Simulation summary

Q: What does PBE give for Al2O6ScY (P-3m1) (remark: without LO-TO splitting)?
A: The highest optical phonon frequency at Γ is 792 1/cm.

Q: What does PBE give for Al6Co2Tm3 (Pmmn)?
A: The formation energy from the elements is -0.38 eV/atom.

Q: What does PBEsol give for Ge2Si2TaTi (F222) (-1.5% uniaxial strain along [100])?
A: The average DOS within approximately ±0.2 eV of the Fermi level is 0.279 states/eV per atom, the elastic strain energy is 3.555 meV/atom and the σ (uniaxial, tension positive) is -4.964 GPa.

Q: What does PBE give for an atomically thin sheet of NbSe2 (+1.2% biaxial strain in its plane)?
A: The lowest optical phonon frequency at Γ (imaginary shown as negative) is 120.2 1/cm.

Q: What does r²SCAN give for MnZn (Pm-3m) (remark: not the ground state)?
A: The average DOS within approximately ±0.2 eV of the Fermi level is 0.484 states/eV per atom, the ⟨vF⟩ is 6.431 10⁵ m/s, the spin polarization around the Fermi energy is -39.21 % and the largest single-site spin moment (m_max) is 3.734 μB.
When Mn0.50Zn0.50 (alloy, β1, CsCl type, Pm-3m) is measured, the ordered moment is 3.4 μB (for Mn, canted, total Mn moment, neutron diffraction).

Task: estimate the SCAN result for AsPd5Tl (P4/mmm) (-1% uniaxial strain along [100]).
Answer: average DOS within approximately ±0.2 eV of the Fermi level 0.152 states/eV per atom

Task: estimate the PBE+D3(BJ) result for Br2Cl2NaSb (Pm) (+1% biaxial strain in the (100) plane).
Answer: elastic strain energy 0.508 meV/atom and ⟨σ∥⟩ (tension positive) 0.313 GPa

Q: What does vdW-DF-cx give for GeO6SnZn2 (R3) (-0.8% biaxial strain in the (0001) plane) (remark: doubtful)?
A: The hole effective mass mh* harmonically averaged over directions is 2.268 m₀.

Q: What does PET-OMAD-S+D3(BJ) (machine-learned potential) give for SbScSe2Te (R3m)?
A: The arithmetic mean of the Voigt and Reuss shear moduli is 31.60 GPa, the Hill Young's modulus EH is 78.59 GPa, the C11 is 86.71 GPa, the C12 is 23.89 GPa, the C13 is 37.50 GPa and the C33 is 90.32 GPa.

Q: What does PBE give for TiWAl4 (Amm2)?
A: The average DOS within approximately ±0.2 eV of the Fermi level is 0.444 states/eV per atom.

Q: What does PBE0@PBE give for ordered Sn0.25Si0.75C (P-43m) (-1% biaxial strain in the (111) plane)?
A: The theoretical VBM–CBM gap is 3.12 eV.

Q: What does AM05 give for famatinite Cu3SbS4 (I-42m) (+3% biaxial strain in the (100) plane)?
A: The average DOS within approximately ±0.2 eV of the Fermi level is 0.272 states/eV per atom, the elastic strain energy is 8.332 meV/atom and the ⟨σ∥⟩ (tension positive) is 2.371 GPa.

Q: What does PBEsol give for Hf2MgO6Zn (R3) (on the lattice of MgZnGe2O6)?
A: The arithmetic mean of the Voigt and Reuss shear moduli is 68.07 GPa, the Hill Young's modulus EH is 189.8 GPa, the C11 is 418.9 GPa, the C12 is 317.5 GPa and the C13 is 228.1 GPa.

Task: estimate the PBE result for CdPbSe2 (P-4m2).
Answer: lowest optical phonon frequency at Γ (imaginary shown as negative) 27.23 1/cm

Q: What does PBEsol give for an atomically thin sheet of Bi5SbTe9 (-1% biaxial strain in its plane)?
A: The me* is 0.09 m₀.

Q: What does PBEsol give for cubic O3W (-1% uniaxial strain along [110])?
A: The elastic strain energy is 1.047 meV/atom and the σ (uniaxial, tension positive) is -2.309 GPa.

Q: What does PET-MAD-S 1.6 (machine-learned potential) give for TiGe (Fm-3m) (on the lattice of ZrGe)?
A: The arithmetic mean of the Voigt and Reuss shear moduli is 17.24 GPa, the Hill Young's modulus EH is 45.90 GPa, the C11 is 131.8 GPa, the C12 is 2.17 GPa, the C44 is 3.88 GPa and the Poisson's ratio (Voigt–Reuss–Hill average) is 0.331.

Task: estimate the LDA result for CsCl-type OsSi.
Answer: atomic volume 12.5 Å^3/atom
When OsSi (P213) is measured, the volume is 13.22 Å³/atom (diffraction).

Task: estimate the r²SCAN result for O6Pb2RuZr (Fm-3m) (at 8 GPa).
Answer: atomic volume 12.8 Å^3/atom

Q: What does GW (G0W0@PBE) give for ordered Ge0.25Si0.75O2 (Cmmm)?
A: The theoretical VBM–CBM gap is 6.63 eV.

Task: estimate the SevenNet-l3i5 (machine-learned potential) result for fcc Mg.
Answer: K0 36 GPa
In the lab, Mg (P63/mmc) shows a bulk modulus of 35.6 GPa (polycrystal).

Task: estimate the PET-OMat-S (machine-learned potential) result for Al2RhTi (R-3m).
Answer: C44 42.31 GPa, Poisson's ratio (Voigt–Reuss–Hill average) 0.346, longitudinal sound speed in the polycrystalline material 5.583 km/s, shear sound speed (polycrystalline) 2.710 km/s and elastic-constant Debye temperature TD 363.8 K

Q: What does MACE-MPA-0 (machine-learned potential) give for CeIrSi3 (I4mm)?
A: The atomic volume is 17.6 Å^3/atom.

Task: estimate the revTPSS result for CaZrPd4P4 (C2/m) (remark: doubtful: it includes the strain energy of another functional's geometry).
Answer: formation energy from the elements -0.78 eV/atom